L12 ScRh₃
functional: GGA-PBEsol
lattice constant a: 3.872 Å
density: 10.12 g/cm³
mean distance to the nearest neighbour: 2.738 Å
mean distance from Rh to its 12 nearest neighbours: 2.738 Å
measured: a = 3.898 Å (ordered Cu3Au type)

NbSiAs (space group P4/nmm)
functional: r²SCAN
density of states within about 0.2 eV of the Fermi level: 0.184 states/eV per atom
Drude plasma energy (mean over directions): 2.143 eV
Drude plasma energy (in the basal plane): 2.206 eV
Drude plasma energy (along c): 2.010 eV
resistivity times mean free path, ρλ (mean over directions): 50.70 10⁻¹⁶ Ω m²
resistivity times mean free path, ρλ (in the basal plane): 46.91 10⁻¹⁶ Ω m²

hcp scandium, 1.5 GPa
functional: GGA-PBE
volume: 24.0 Å³ per atom
measured: Sc (P63/mmc) at ambient pressure: volume 24.81 Å³/atom (diffraction)

InAl₃N₂As₂ (space group P4̄m2, no. 115)
functional: PET-OMAD-S (machine-learned potential)
formation energy: -0.54 eV per atom

YAl₂Si₂ (space group P3̄m1, no. 164)
functional: GGA-PBEsol
remark: without LO-TO splitting
highest zone-center phonon: 382 cm⁻¹

yttrium hypocarbide (space group R3̄m, no. 166), ε_[0001] = -3%, uniaxial
functional: GGA-PBEsol
volume: 21.8 Å³ per atom
measured: unstrained Y2C (R-3m): volume 22.71 Å³/atom (diffraction)

MgCdSe₂ (space group P3m1, no. 156)
functional: GGA-PBEsol
hole mass (harmonic mean over directions): 0.339 m_e
shear modulus (Hill average): 14.47 GPa
Young's modulus (Hill average): 39.55 GPa
elastic constant C11: 70.41 GPa
elastic constant C12: 42.46 GPa

tantalum metal (space group Im3̄m, no. 229)
functional: GGA-PBE
volume: 18.3 Å³ per atom
measured: volume 18.01 Å³/atom (diffraction)

TaNbC₂ (space group P6̄m2, no. 187)
functional: LDA
volume: 11.1 Å³ per atom

Be₃HgTe₄ (space group P4̄3m, no. 215)
functional: r²SCAN
remark: doubtful: it includes the strain energy of another functional's geometry
energy of mixing from HgTe and BeTe in the F-43m structure: 61.62 meV/atom

B₂PSb (space group R3m, no. 160), ε_[0001] = +1.5%, uniaxial
functional: GGA-PBEsol
transverse speed of sound in a polycrystal: 4.691 km/s
elastic Debye temperature: 625.7 K

CaGaSiH (space group P3m1, no. 156)
functional: HSE06
calculated band gap: 0.62 eV

CdZn₃O₄ (space group P4̄3m, no. 215)
functional: HSE06@PBE
calculated band gap: 1.95 eV
measured: CdZn3O4 (alloy, P63mc): band gap 2.46 eV (film, near-band-edge luminescence)

magnesium tin nitride (space group R3̄m, no. 166)
functional: GGA-PBEsol
calculated band gap: 1.90 eV
measured: MgSnN2 (alloy, Fm-3m): band gap 2.3 eV

wurtzite AlN (space group P63mc)
functional: HSE06
calculated band gap: 5.49 eV
measured: band gap 5.9 eV

zinc-blende ZnS (space group F4̄3m, no. 216)
functional: PET-OMAD-S (machine-learned potential)
bulk modulus: 76 GPa
measured: bulk modulus 76.5 GPa (sphalerite)

Na₂PtH₄ (space group I4/mmm, no. 139), -1% biaxial strain parallel to (001)
functional: PET-OMAD-S (machine-learned potential)
energy relative to the unstrained cell: 0.472 meV/atom
mean in-plane stress, positive in tension: -0.599 GPa

TaNbN₂ (space group P6̄m2, no. 187), superlattice with 1/1 periodicity
functional: RPBE
calculated band gap: 0.00 eV

CoNiAl2 (space group P4/mmm)
functional: GGA-PBEsol
density of states within about 0.4 eV of the Fermi level: 0.582 states/eV per atom
spin polarisation near the Fermi level: 0.29 %
largest spin moment on one atom: 0.223 μB
energy of mixing from NiAl and CoAl in the Pm-3m structure: 19.94 meV/atom

NaCl-type magnesium selenide, [110], [001] shear strain component = +5.4%
functional: GGA-PBEsol
mean distance to the nearest neighbour: 2.725 Å
shortest distance from Se to its first shell of neighbours: 2.725 Å
longest distance from Se to its first shell of neighbours: 2.726 Å

TaRu₃ (space group Pm3̄m, no. 221)
functional: r²SCAN
volume: 14.6 Å³ per atom

NaCl-type cadmium(II) sulfide
functional: revPBE+D3(BJ)
formation energy: -0.74 eV per atom
measured: CdS (α (hexagonal), P63mc): formation enthalpy -162 kJ/mol (298 K)

TaCuNiAl (space group P4mm, no. 99)
functional: r²SCAN
elastic constant C13: 151.7 GPa
elastic constant C33: 242.7 GPa
elastic constant C44: 127.1 GPa
Poisson's ratio (Hill average): 0.330

VZrC₂ (space group R3̄m, no. 166)
functional: GGA-PBEsol
density: 6.488 g/cm³
mean distance to the nearest neighbour: 2.162 Å
lattice constant a: 3.113 Å
lattice constant c: 15.21 Å
mean distance from the V site to its 6 nearest neighbours: 2.122 Å